[HSE06] orthorhombic FeLuO₃ (space group Pnma): calculated band gap = 3.68 eV; vs experiment: optical gap = 2.06 eV (taking the gap as direct, at an unstated temperature, from a Tauc plot of absorbance, on a powder)
[r2SCAN] K₂C₂O₄·H₂O (space group C2/c): net magnetic moment μ = 0.00 μB/atom
[r2SCAN] Pt₂B (space group Pa3̄): shear modulus G = 47 GPa, E = 132 GPa
[r2SCAN] AuReN2 (space group P63/mmc), (0001) surface: surface formation energy = 1.61 J m⁻²
[r2SCAN] TaNb3N4 (space group P-6m2): ΔE_f = -1.34 eV per atom
[r2SCAN] wulfenite (PbMoO4) (space group I41/a): calculated band gap = 3.00 eV
[r2SCAN+U+rVV10] Cu₂O (dicopper oxide) (space group Pbcm), (1 1 1) face: VBM depth below vacuum = 5.18 eV; vs experiment: Cu2O (Pn-3m): ionisation energy = 5.78 eV ((111) face, 90 K, 6 eV laser photoemission)
[r2SCAN+D3] ZrCl₃ (zirconium(III) chloride) (space group P6₃/mcm): bulk modulus = 17 GPa
[HSE06] ilmenite AgSbO3 (space group R-3): calculated direct band gap = 1.83 eV; vs experiment: AgSbO3 (Fd-3m): band gap = 2.3 eV (powder, spectroscopic ellipsometry)
[r2SCAN] ZnMo₄Ti₂GeC₄ (space group P6̄m2): net magnetic moment μ = 0.00 μB/atom
[r2SCAN] VRu₂Ge (space group Fm3̄m), (1 1 0) face: adsorption energy of intact H₂O (r²SCAN) = -0.81 eV
[HSE06] ordered Ga₀.₅Al₀.₅Sb (space group P4̄m2): calculated band gap = 1.10 eV